First-principles data

rhombohedral TaS<sub>2</sub> in R-3m, -2.4% uniaxial deformation along [1-100] / HSE06+D3(BJ) / atomic volume: 18.1 Å^3/atom [experiment: unstrained TaS2 (Fmm2): volume = 35.06 Å³/atom (diffraction)]
trigonal NaLi<sub>2</sub>AcP<sub>2</sub> in P-3m1 / r²SCAN+D3(BJ) / atomic volume: 19.9 Å^3/atom
CaAl4As4Se in R3m / PET-OMat-S (machine-learned potential) / atomic volume: 25.5 Å^3/atom
rhombohedral Ta<sub>2</sub>W<sub>3</sub>Ru<sub>2</sub> in R-3m / HISS / atomic volume: 15.6 Å^3/atom
hexagonal TaPdGe in P-6m2 / PET-OMat-S (machine-learned potential) / atomic volume: 16.1 Å^3/atom
rhombohedral Al<sub>2</sub>B<sub>4</sub>N<sub>5</sub>As in R3 / DFT (LDA) / atomic volume: 8.9 Å^3/atom
orthorhombic LaInSe<sub>3</sub> in Pnma / PET-OMat-S+D3(BJ) (machine-learned potential) / atomic volume: 26.1 Å^3/atom
tetragonal IrIn<sub>6</sub> in P4/mmm, biaxially strained by +1.5% in the (110) plane / hybrid DFT (HSE06) / atomic volume: 24.4 Å^3/atom
Zr3In2Si in P4/mmm / DFT (r2SCAN) / atomic volume: 20.5 Å^3/atom
monoclinic AgSbS in C2/m, 3 GPa / SCAN+rVV10 / atomic volume: 22.0 Å^3/atom
trigonal In<sub>3</sub>BN<sub>2</sub>P<sub>2</sub> in P3m1 / DFT (r2SCAN) / atomic volume: 17.1 Å^3/atom
orthorhombic NbRuIrCo in Pmmm, biaxially strained by +1.6% in the (001) plane / DFT (r2SCAN) / atomic volume: 14.0 Å^3/atom
trigonal Cs<sub>3</sub>RbNa<sub>2</sub>P<sub>2</sub> in P3m1 / DFT (r2SCAN) / atomic volume: 37.9 Å^3/atom
TiW2MoSi8 in Pmmm / r²SCAN+D3(BJ) / atomic volume: 13.3 Å^3/atom
monoclinic PbGeSn<sub>2</sub>S<sub>3</sub>Se in Pm / DFT (LDA) / atomic volume: 23.4 Å^3/atom
cubic LiPd<sub>2</sub>H in Fd-3m / optB88-vdW / atomic volume: 15.6 Å^3/atom
trigonal AgNiSb<sub>2</sub> in P-3m1 / vdW-DF3-opt2 / atomic volume: 20.6 Å^3/atom
triclinic In<sub>3</sub>Au<sub>6</sub>BiSb<sub>2</sub> in P1 / DFT (PBEsol) / atomic volume: 21.7 Å^3/atom
orthorhombic Ca<sub>2</sub>CoO<sub>3</sub> in Immm / r²SCAN+rVV10 / atomic volume: 12.1 Å^3/atom [experiment: Ca2CoO3 (Cm): volume = 19.71 Å³/atom (diffraction)]
monoclinic SnGeSe<sub>4</sub> in C2, -1% uniaxial deformation along [100] / hybrid DFT (HSE06) / atomic volume: 30.9 Å^3/atom
orthorhombic W<sub>3</sub>Rh<sub>5</sub> in Amm2 / PET-MAD-S 1.6 (machine-learned potential) / atomic volume: 14.4 Å^3/atom
monoclinic Zr<sub>2</sub>SnS<sub>6</sub> in C2/m / r²SCAN+D3(BJ) / atomic volume: 23.0 Å^3/atom
cubic W in Pm-3n, biaxially strained by -0.75% in the (001) plane / DFT (r2SCAN) / atomic volume: 15.9 Å^3/atom [experiment: unstrained W (Pm-3n): volume = 16.42 Å³/atom (diffraction)]
LaGaSe2 in R-3m / PET-OMat-S (machine-learned potential) / atomic volume: 30.0 Å^3/atom